When C3H5N9 (P-1) (+1% biaxial strain in the (001) plane) is calculated with HSE06+D3, the cell parameter a is 4.937 Å, the cell length b is 5.939 Å, the c-axis lattice parameter is 11.99 Å, the ρ is 1.641 g/cm^3, the mean nearest-neighbor separation is 1.186 Å and the smallest first-neighbour distance of nitrogen is 1.017 Å.
As measured, unstrained HgS (P3221) has a band gap of 2.0 eV. When cinnabar (mercuric sulfide) ([1-100]–[11-20] shear strain: +1.5%) is calculated with SCAN0, the theoretical minimum vertical band gap is 3.424 eV.
When S6Te2W3Zr (Imm2, #44) (uniaxial [001] strain of +1%) is calculated with r²SCAN+D3(BJ), the V/N is 21.1 Å^3/atom.
We ran r²SCAN+rVV10 on S7TeTi3W (Pm, #6) and found that its ρ is 4.674 g/cm^3, its mean nearest-neighbor separation is 2.447 Å, its cell parameter a is 5.809 Å, its cell length b is 3.331 Å, its c-axis lattice parameter is 12.48 Å and its angle β between the conventional lattice vectors a and c is 90.38 deg.
When TeO2Cl2 (P4/mmm) is calculated with r²SCAN+D3(BJ), the median energy of optical excitations is 8.087 eV.
When Ni8Zr (I4/mmm, #139) (spin-polarized, FM) is calculated with TASK, the total magnetic moment per atom is 0.36 μB/atom.
We ran LDA (VWN) on Al3NiPtZnZr3 (P-6, #174) and found that its electronic DOS in a window of about ±0.2 eV centered on the Fermi energy is 0.439 states/eV per atom.
We ran HSE06 on Au2Cr (Pnma, #62) (pressure: 12 GPa) and found that its electronic DOS in a window of about ±0.4 eV centered on the Fermi energy is 0.340 states/eV per atom and its largest on-site spin moment is 3.992 μ_B.
When Pd7W (Fm-3m, #225) is calculated with PET-OMat-S (machine-learned potential), the polycrystalline longitudinal elastic wave velocity vl is 4.833 km s⁻¹, the isotropic aggregate VS is 2.421 km s⁻¹ and the θD from elastic constants is 326.3 K.
When TiVO4 (Pmc21) (+0.75% biaxial strain in the (001) plane) is calculated with PBEsol, the electronic DOS in a window of about ±0.4 eV centered on the Fermi energy is 0.237 states/eV per atom, the spin polarization around the Fermi energy is 69.42 %, the largest on-site spin moment is 0.961 μ_B, the total energy per atom referenced to zero strain is 0.890 meV/atom and the direction-averaged in-plane stress σip (positive for tension) is 1.417 GPa.
When GaLa3O9Y2 (P3m1, #156) is calculated with BEEF-vdW, the average electron effective mass is 0.92 m₀.
When MoW (Fd-3m, #227) is calculated with LDA (remark: doubtful), the average Fermi velocity is 4.883 10⁵ m/s.
We ran PBEsol on Pt2CoAl3 (P4/mmm) and found that its stiffness matrix element C33 is 242.2 GPa, its stiffness matrix element C44 is 91.71 GPa, its Poisson's ratio νH in the Hill approximation is 0.351, its polycrystalline longitudinal elastic wave velocity vl is 5.128 km s⁻¹, its isotropic aggregate VS is 2.457 km s⁻¹ and its θD from elastic constants is 347.4 K.
When CLiMn3 (Pm-3m, #221) is calculated with AM05, the total magnetic moment per atom is 1.23 μB/atom.
When HfInV2 (P4/mmm, #123) is calculated with PBEsol (remark: not the ground state; doubtful), the E_form is 0.13 eV per atom.
We ran BLYP on Al7Cu2Pt5 (Cmmm, #65) and found that its electronic DOS in a window of about ±0.4 eV centered on the Fermi energy is 0.246 states/eV per atom.